DFT results

cubic CaF₂ by HSE06 → theoretical minimum direct band gap 9.482 eV; vs measured: smallest direct gap 12.1 eV (far-UV reflectance)
cinnabar (HgS) by HSE06 → theoretical minimum direct band gap 2.034 eV; vs measured: band gap 2.1 eV (red HgS)
YSi₂TaO₈ [#119] by PBE0@PBE → theoretical minimum direct band gap 6.249 eV
Ta₃VSe₁₀ [#38] by SCAN → theoretical minimum direct band gap 0.482 eV
GaSbBr6, sheet, +3% biaxial strain in its plane by PBE → theoretical minimum direct band gap 2.342 eV
Ga₄NP₃ [#115], +4.5% shear, axes [100] and [001] by r²SCAN → theoretical minimum direct band gap 0.846 eV
GeBiSb₃S₇ [#156] by HSE06@PBE → theoretical minimum direct band gap 0.773 eV
Ti₂N₂O [#9], (001) biaxial strain, ε = -1.2% by LDA → theoretical minimum direct band gap 1.426 eV
ScInGa₂O₆ [#146] by optB88-vdW → theoretical minimum direct band gap 3.104 eV
LiTaO₃ [#63], (100) biaxial strain, ε = -1% by HSE06 → theoretical minimum direct band gap 5.391 eV; vs measured: unstrained LiTaO3 (R3c): smallest direct gap 4.9 eV (298 K)
KAuS [#63], ε_[001] = -2.4%, uniaxial by LDA (VWN) → theoretical minimum direct band gap 2.035 eV
MoWS₄ [#187], (0001) biaxial strain, ε = -2% by GFN1-xTB (tight binding) (remark: doubtful: it relaxed to a cell whose proportions differ from the given one's by over 8%) → theoretical minimum direct band gap 1.384 eV; vs measured: unstrained Mo0.5W0.5S2 (alloy, 2H, P63/mmc): smallest direct gap 1.94 eV (80 K, reflectance spectroscopy)
Ga₃AlP₄ [#38], external pressure of 3 GPa by GW (G0W0@PBEsol) → theoretical minimum direct band gap 2.080 eV
Cs₄TiSnCl₁₂ [#123] by HSEsol → theoretical minimum direct band gap 3.677 eV
ScInN₂ [#166] by LDA → theoretical minimum direct band gap 2.544 eV
CdZnO₂ [#26], (010) biaxial strain, ε = +1.5% by r²SCAN → theoretical minimum direct band gap 0.423 eV
Bi₂OTe₂ [#129], with the lattice vectors of Bi₂OSe₂ by HSE06@PBE → theoretical minimum direct band gap 0.608 eV
HfZrSe₃S₃ [#6] by HSE06@PBE → theoretical minimum direct band gap 1.060 eV
alpha-GeTe [R3m] by GW (G0W0@PBE) → theoretical minimum direct band gap 0.509 eV
wurtzite-derived ZnSiN₂, under uniaxial strain of +1.5% in the [100] direction, other dimensions fixed by HSE06@PBE → theoretical minimum direct band gap 5.127 eV
Zn₄S₃Se [#6] by PBE+D3 → theoretical minimum direct band gap 1.882 eV
Cd₂SeS [#115], ε_[100] = +2%, uniaxial by LDA → theoretical minimum direct band gap 0.514 eV
SnZrO3 [Pm-3m] by PBEsol → theoretical minimum direct band gap 1.686 eV
In2GaAlAs3P [Cm], -1.2% biaxial strain in the (001) plane by PBEsol → theoretical minimum direct band gap 0.471 eV
InGaO₃ [#12] by PBEsol → theoretical minimum direct band gap 1.390 eV; vs measured: band gap 3.3 eV (β-Ga2O3 type, approximate)
Li2TaNbO6 [R3] by HSE06 → theoretical minimum direct band gap 4.932 eV
MgZn2S2Se [P3m1], +3% biaxial strain in the (0001) plane, other dimensions held by GW (G0W0@PBEsol) → theoretical minimum direct band gap 2.347 eV
InAl₄As₄Sb [#44] by TPSS → theoretical minimum direct band gap 1.106 eV
WMoSe₄ [#187], (0001) biaxial strain, ε = +0.8% by PBEsol0 → theoretical minimum direct band gap 2.424 eV; vs measured: unstrained WMoSe4 (alloy, P63/mmc): smallest direct gap 1.6 eV (80 K, reflectance)
B₃PAsSb [#156] by B3PW91 → theoretical minimum direct band gap 2.758 eV
BaMg₂Bi₂ [#164] by GW (G0W0@LDA) → theoretical minimum direct band gap 0.915 eV
CdSnO2 [P21/m] by HSE06@PBE → theoretical minimum direct band gap 1.701 eV